Computed values

crystal	space group	system	lab value	functional	result
Ga₂PAs	P3m1	-	-	DFT (PBEsol)	a 3.909 Å; unit-cell edge length c 6.447 Å; ρ_calc 4.776 g/cm^3; mean nearest-neighbour (NN) spacing 2.382 Å; min. As–1NN distance 2.418 Å; largest As–ligand distance in the first coordination shell 2.455 Å
lanthanum yttrium aluminum oxide (LaYAl₂O₆)	I4̄2m	-	-	DFT (PBEsol)	a 5.262 Å; unit-cell edge length c 7.546 Å; ρ_calc 6.005 g/cm^3; mean nearest-neighbour (NN) spacing 1.995 Å; min. Al–1NN distance 1.886 Å; largest Al–ligand distance in the first coordination shell 1.900 Å
cobalt nickel silicide (Co₄NiSi₁₀)	Immm	-	-	DFT (r2SCAN)	a 3.761 Å; unit-cell parameter b 5.316 Å; unit-cell edge length c 18.83 Å; ρ_calc 5.075 g/cm^3; mean nearest-neighbour (NN) spacing 2.290 Å; min. Co–1NN distance 2.281 Å
Cd₃CTe	Pmmm	-	-	DFT (PBE)	a 3.837 Å; unit-cell edge length c 7.081 Å; ρ_calc 6.682 g/cm^3; mean nearest-neighbour (NN) spacing 2.451 Å
P₂Se₅	Fdd2	-	-	DFT (PBEsol)	a 10.09 Å; unit-cell parameter b 22.46 Å; unit-cell edge length c 6.884 Å; ρ_calc 3.889 g/cm^3; mean nearest-neighbour (NN) spacing 2.171 Å; min. Se–1NN distance 2.080 Å
TaNi₃GeSi₃	Pm	-0.75% biaxial strain in the (001) plane	-	DFT (PBEsol)	a 5.619 Å; unit-cell parameter b 2.879 Å; unit-cell edge length c 6.482 Å; ρ_calc 8.139 g/cm^3; mean nearest-neighbour (NN) spacing 2.349 Å; min. Ge–1NN distance 2.442 Å
tantalum niobium nitride (TaNbN₂)	P6̄m2	+1% uniaxial strain along [0001]	-	DFT (PBE)	a 2.948 Å; unit-cell edge length c 5.835 Å; ρ_calc 11.42 g/cm^3; mean nearest-neighbour (NN) spacing 2.240 Å; min. N–1NN distance 2.239 Å; largest N–ligand distance in the first coordination shell 2.244 Å
BaSrTi2O6	R3m	-	-	DFT (PBEsol)	a 5.573 Å; unit-cell edge length c 13.68 Å; ρ_calc 5.642 g/cm^3; mean nearest-neighbour (NN) spacing 2.065 Å; min. Sr–1NN distance 2.702 Å; largest Sr–ligand distance in the first coordination shell 2.880 Å
In₆TeS₅	-	2D form	-	DFT (PBEsol)	a 6.752 Å; mean nearest-neighbour (NN) spacing 2.543 Å; thickness between the outermost atoms 5.502 Å; min. S–1NN distance 2.509 Å; largest S–ligand distance in the first coordination shell 2.530 Å
hafnium zirconium nitride (HfZrN₂)	P4/mmm	+1.6% biaxial strain in the (001) plane	-	DFT (PBEsol)	a 3.250 Å; unit-cell edge length c 4.489 Å; ρ_calc 10.43 g/cm^3; mean nearest-neighbour (NN) spacing 2.244 Å; min. N–1NN distance 2.244 Å; largest N–ligand distance in the first coordination shell 2.298 Å
cobalt palladium nickel germanide (Co₂Pd₃Ni₃Ge₈)	Pm	-0.8% biaxial strain in the (100) plane	-	DFT (PBE)	a 5.637 Å; unit-cell parameter b 3.423 Å; unit-cell edge length c 12.08 Å; ρ_calc 8.505 g/cm^3; mean nearest-neighbour (NN) spacing 2.400 Å; min. Co–1NN distance 2.385 Å
Ru5Pt	P-6m2	-	-	DFT (PBEsol)	a 2.701 Å; unit-cell edge length c 12.91 Å; ρ_calc 14.26 g/cm^3; mean nearest-neighbour (NN) spacing 2.613 Å
sodium tantalum niobium oxide (Na₂TaNbO₆)	R3	-3% biaxial strain in the (0001) plane	-	DFT (PBE)	a 5.377 Å; unit-cell edge length c 14.15 Å; ρ_calc 5.845 g/cm^3; mean nearest-neighbour (NN) spacing 1.988 Å; min. Ta–1NN distance 1.906 Å; largest Ta–ligand distance in the first coordination shell 2.089 Å
CsCdClI₂	Pmmm	-0.5% biaxial strain in the (010) plane	-	DFT (PBE)	a 4.464 Å; unit-cell parameter b 5.288 Å; unit-cell edge length c 8.217 Å; ρ_calc 4.575 g/cm^3; mean nearest-neighbour (NN) spacing 3.080 Å; min. Cs–1NN distance 4.013 Å
SnPtS₂Se₂	P3̄m1	-	-	PBE+D3(BJ)	a 3.727 Å; unit-cell edge length c 10.63 Å; ρ_calc 6.957 g/cm^3; mean nearest-neighbour (NN) spacing 2.559 Å
Y6CoBr10	P-1	-2% uniaxial strain along [100]	-	DFT (PBEsol)	a 7.016 Å
vanadium molybdenum cobalt silicide (VMoCo₂Si₂)	P4̄m2	-	-	DFT (PBE)	a 3.876 Å; unit-cell edge length c 5.487 Å; ρ_calc 6.466 g/cm^3; mean nearest-neighbour (NN) spacing 2.370 Å; min. V–1NN distance 2.363 Å; largest V–ligand distance in the first coordination shell 2.363 Å
copper indium aluminum oxide (Cu₂InAlO₄)	P2/m	-0.75% uniaxial strain along [010]	-	DFT (PBEsol)	a 5.420 Å; unit-cell parameter b 3.037 Å; unit-cell edge length c 5.977 Å; ρ_calc 5.906 g/cm^3; mean nearest-neighbour (NN) spacing 1.884 Å; min. Al–1NN distance 1.903 Å
lead titanium tin oxide (Pb₂TiSnO₆)	P4mm	+1% uniaxial strain along [110]	-	rVV10	a 3.931 Å; unit-cell edge length c 9.316 Å; ρ_calc 7.809 g/cm^3; mean nearest-neighbour (NN) spacing 2.073 Å; min. Sn–1NN distance 1.976 Å; largest Sn–ligand distance in the first coordination shell 2.079 Å
NiAs-type SnCu	-	-	a = 4.198, c = 5.096 Å (NiAs type, 298 K)	DFT (PBE)	a 4.201 Å; unit-cell edge length c 5.070 Å; ρ_calc 7.810 g/cm^3; mean nearest-neighbour (NN) spacing 2.636 Å; min. Sn–1NN distance 2.737 Å; largest Sn–ligand distance in the first coordination shell 2.737 Å
molybdenum vanadium sulfide (MoVS₄)	P3̄m1	-	-	PBE+D3(BJ)	a 3.143 Å; unit-cell edge length c 23.64 Å; ρ_calc 4.519 g/cm^3; mean nearest-neighbour (NN) spacing 2.369 Å; min. V–1NN distance 2.339 Å; largest V–ligand distance in the first coordination shell 2.344 Å
AlB₂N₃	Cmc2₁	+1.6% biaxial strain in the (010) plane	-	DFT (r2SCAN)	a 2.767 Å; unit-cell parameter b 14.50 Å; unit-cell edge length c 4.432 Å; ρ_calc 3.385 g/cm^3; mean nearest-neighbour (NN) spacing 1.609 Å; min. B–1NN distance 1.555 Å
CdGeO₂Br₂	Pmm2	-	-	PBE+D3(BJ)	a 3.423 Å; unit-cell parameter b 3.684 Å; unit-cell edge length c 9.036 Å; ρ_calc 5.492 g/cm^3; mean nearest-neighbour (NN) spacing 2.191 Å; min. Cd–1NN distance 2.212 Å
HfZr₂CN₂	P3m1	+2.4% uniaxial strain along [0001]	-	DFT (PBEsol)	a 3.218 Å; unit-cell edge length c 8.101 Å; ρ_calc 9.164 g/cm^3; mean nearest-neighbour (NN) spacing 2.282 Å; min. C–1NN distance 2.267 Å; largest C–ligand distance in the first coordination shell 2.311 Å
La2NiIn5Ga5	I-4m2	-	-	DFT (PBE)	a 4.611 Å; unit-cell edge length c 29.14 Å; ρ_calc 6.749 g/cm^3; mean nearest-neighbour (NN) spacing 2.775 Å
MgGeAs2	I-42d	-	-	DFT (r2SCAN)	a 5.957 Å; unit-cell edge length c 11.11 Å; ρ_calc 4.158 g/cm^3; mean nearest-neighbour (NN) spacing 2.482 Å
Mo6SbS8	R-3	+4.5% biaxial strain in the (0001) plane	-	DFT (r2SCAN)	a 9.667 Å; unit-cell edge length c 11.02 Å; ρ_calc 5.329 g/cm^3; mean nearest-neighbour (NN) spacing 2.435 Å; min. S–1NN distance 2.399 Å; largest S–ligand distance in the first coordination shell 2.630 Å
SnSeN₂S	I4̄m2	+1% uniaxial strain along [110]	-	DFT (PBEsol)	a 3.566 Å; unit-cell edge length c 12.17 Å; ρ_calc 5.533 g/cm^3; mean nearest-neighbour (NN) spacing 2.104 Å; min. S–1NN distance 2.503 Å; largest S–ligand distance in the first coordination shell 2.540 Å
anosovite-type Ta₃N₅	-	-0.8% biaxial strain in the (001) plane	Ta3N5 (Cmcm): a = 3.893, b = 10.264, c = 10.264 Å (diffraction, on the paper's own axes); unstrained Ta3N5 (Cmcm): density 9.85 g/cm³	DFT (PBE)	a 3.875 Å; unit-cell parameter b 10.23 Å; unit-cell edge length c 10.41 Å; ρ_calc 9.865 g/cm^3; mean nearest-neighbour (NN) spacing 1.998 Å; min. N–1NN distance 1.953 Å
beta-BiI	C2/m	-	a = 14.213, b = 4.423, c = 19.939 Å (single crystal, 295 K, single-crystal X-ray diffraction, on the paper's own axes)	PBE+D3(BJ)	a 14.55 Å; unit-cell parameter b 4.372 Å; unit-cell edge length c 10.48 Å; ρ_calc 7.075 g/cm^3; mean nearest-neighbour (NN) spacing 3.089 Å; conventional-cell β 109.0 deg
CSi₃	P3m1	+2.4% biaxial strain in the (0001) plane	-	DFT (r2SCAN)	a 3.499 Å; unit-cell edge length c 11.58 Å; ρ_calc 2.604 g/cm^3; mean nearest-neighbour (NN) spacing 2.058 Å; min. C–1NN distance 1.901 Å; largest C–ligand distance in the first coordination shell 2.098 Å
hafnium zirconium titanium oxide (Hf₂ZrTiO₈)	Pm	-	-	DFT (PBEsol)	a 5.708 Å; unit-cell parameter b 3.398 Å; unit-cell edge length c 7.290 Å; ρ_calc 7.790 g/cm^3; mean nearest-neighbour (NN) spacing 2.021 Å; conventional-cell β 109.8 deg